Q: What does DFT-PBE give for a (0 0 1) slab of Ti2Pd3 intermetallic (space group #63) (9.1 Å film)?
A: The electronic DOS in a window of about ±0.2 eV centered on the Fermi energy is 0.908 states/eV per atom.

Q: What does PW91 give for the (100) surface of Ge3Si2C (space group Imm2) (5.5 Å film) (remark: doubtful: it includes the strain energy of another functional's geometry)?
A: The surface energy per unit area is 1.11 J m-2.

Q: What does PBE+D3(BJ) give for a sheet of CdBiO2Cl (space group P21/m) (1 layer)?
A: The cleavage energy is 0.80 J m-2.

Q: What does DFT (r2SCAN) give for a (1 1 0) slab of cubic barium chloride (space group #225) (12.9 Å film)?
A: The EA is 0.96 eV.

Q: What does Stillinger-Weber (force field) give for a (11-20) slab of mercury zinc sulfide (HgZn4S5) (space group #160) (7.7 Å film)?
A: The surface energy per unit area is 1.04 J m-2.

Task: estimate the DFT (LDA) result for a (0 0 1) slab of tetragonal tungsten disilicide (space group #139) (7.9 Å film).
Answer: electronic DOS in a window of about ±0.2 eV centered on the Fermi energy 0.639 states/eV per atom

Task: estimate the DFT-PBE result for Ga6PNAs4 (space group #8).
Answer: heat of formation -0.24 eV atom⁻¹

Q: What does PW91 give for a (1 1 0) slab of bcc gold (7.0 Å film)?
A: The surface energy per unit area is 1.11 J m-2.
When Au (Fm-3m) is measured, the mean surface energy is 1.35 J/m².

Task: estimate the r2SCAN+SOC result for a (1 0 1) slab of thorium silicide (Th3Si2) (space group #127) (5.4 Å film).
Answer: electronic DOS in a window of about ±0.2 eV centered on the Fermi energy 1.086 states/eV per atom

Q: What does SevenNet-l3i5 (machine-learned potential) give for the (010) surface of TaVO5 (space group P21/m) (9.3 Å film)?
A: The surface energy per unit area is 0.64 J m-2.

Q: What does DFT-PBEsol give for a (0 1 0) slab of In2GaSb2As (space group #44) (13.3 Å film)?
A: The surface energy per unit area is 0.47 J m-2.

Q: What does DFT-PBEsol give for a (0 1 0) slab of calcium orthostannate (Ca2SnO4) (space group #55) (14.5 Å film)?
A: The mean nearest-neighbor separation is 2.137 Å, the slab thickness d between the centres of the outermost atoms is 13.28 Å and the shortest interatomic contact is 2.028 Å.

Q: What does optB88-vdW give for neutral Al on the P site (next to 3 Al and 1 Ga) in Ga3Al2P4As (space group #44) (30-atom cell) (remark: doubtful: the moment doesn't fit the electron count, so bands are partly filled on this k-mesh)?
A: The net spin magnetic moment per cell is 0.778 μ_B and the largest single-site spin moment (m_max) is 0.229 μ_B.

Task: estimate the DFT-PBE result for a (1 1 0) slab of ferrite (iron) (4.0 Å film).
Answer: work function Φ 4.80 eV
In the lab, it shows a work function of 5 eV (single crystal, (110) face).

Task: estimate the hybrid DFT (HSE06) result for a (0 1 0) slab of AlBN2 (space group #26) (20.1 Å film).
Answer: EA 2.73 eV

Task: estimate the DFT-PBE result for a neutral vacancy on the H sublattice (site 1 of 2) in wurtzite H4NF (36-atom cell).
Answer: net spin magnetic moment per cell 1.001 μ_B and largest single-site spin moment (m_max) 0.588 μ_B

Q: What does DFT-PBEsol give for platinum palladium nickel silicide (PtPd3Ni2Si3) (space group #38) (remark: without LO-TO splitting)?
A: The top zone-centre optical mode is 406 cm⁻¹.

Q: What does HSE06@PBE give for an In-on-Mo substitution in a sheet of tungsten molybdenum sulfide (WMoS4) (under +1% of biaxial strain in its plane, 16.7% In) (remark: doubtful)?
A: The EA is 4.87 eV.

Task: estimate the rigid-ion Morse (force field) result for BaSrZrTiO6 (space group #47).
Answer: arithmetic mean of the Voigt and Reuss shear moduli 95.28 GPa, modulus of elasticity (Hill average) 241.3 GPa and highest Γ-point phonon frequency of the simulation cell 900.7 cm⁻¹

Q: What does CHGNet 0.3.0 (machine-learned potential) give for the (11-20) surface of alpha-LiAlO2 (space group R-3m) (4.2 Å film)?
A: The surface energy per unit area is 1.62 J m-2.

Q: What does LDA (VWN) give for a two-dimensional (2D) nanosheet of boron nitride (BN) (space group #42) (5 layers)?
A: The computed smallest valence-to-conduction band gap at the same k-point is 4.258 eV.
As measured, BN (hexagonal (h-BN), P63/mmc) has a smallest direct gap of 6.45 eV (film, doped, 300 K, photocurrent excitation spectroscopy).

Q: What does DFT-PBEsol give for the (001) surface of rutile WO2 (space group P42/mnm) (6.7 Å film)?
A: The surface energy per unit area is 1.84 J m-2.

Task: estimate the RPBE result for a neutral vacancy on the Ir sublattice (site 2 of 2) in ruthenium iridium oxide (RuIr3O8) (space group #65) (24-atom cell).
Answer: electronic DOS in a window of about ±0.4 eV centered on the Fermi energy 0.548 states/eV per atom

Q: What does SevenNet-0 (machine-learned potential) give for La2Pd4AsP3 (space group Amm2)?
A: The heat of formation is -1.00 eV atom⁻¹.

Q: What does AM05 give for a neutral vacancy on the Ni sublattice in MgAgAs-type LuNiSb (24-atom cell, from the pure elements)?
A: The E_form is 0.78 eV.

Task: estimate the MACE-MPA-0 (machine-learned potential) result for CuAu7 intermetallic (space group #225).
Answer: arithmetic mean of the Voigt and Reuss shear moduli 22.22 GPa, modulus of elasticity (Hill average) 63.13 GPa, C11 151.2 GPa, C12 123.5 GPa, C44 30.48 GPa and Hill-averaged Poisson ratio 0.421

Q: What does PET-OMAD-S (machine-learned potential) give for a (0 0 1) slab of diamond-cubic germanium (space group #227) (13.0 Å film, hydrogen-capped)?
A: The surface energy referenced to the bulk and molecular H2 is 0.543 J m-2.

Task: estimate the DFT-PBEsol result for an O-on-N substitution (site 3 of 4) in GeSi2N4 (space group #11) (1 in 16).
Answer: net spin magnetic moment per cell 1 μ_B and largest single-site spin moment (m_max) 0.122 μ_B

Q: What does DFT-PBE give for nickel tin sulfide (Ni3Sn2S2) (space group #166)?
A: The heat of formation is -0.38 eV atom⁻¹.

Q: What does rev-vdW-DF2 give for titanium chromium chloride (TiCrCl6) (space group #5)?
A: The mean atomic volume is 23.1 Å³ per atom.

Q: What does DFT-PBE give for the (010) surface of W2MoGe3Si3 (space group Cm) (9.3 Å film)?
A: The mean nearest-neighbor separation is 2.568 Å, the slab thickness d between the centres of the outermost atoms is 7.603 Å and the shortest interatomic contact is 2.503 Å.

Q: What does DFT (r2SCAN) give for a neutral vacancy on the Si sublattice (next to 1 Mo, 5 Si and 4 W) in tungsten molybdenum silicide (W3Mo2Si10) (space group #12) (30-atom cell, from the pure elements)?
A: The E_form is 2.89 eV.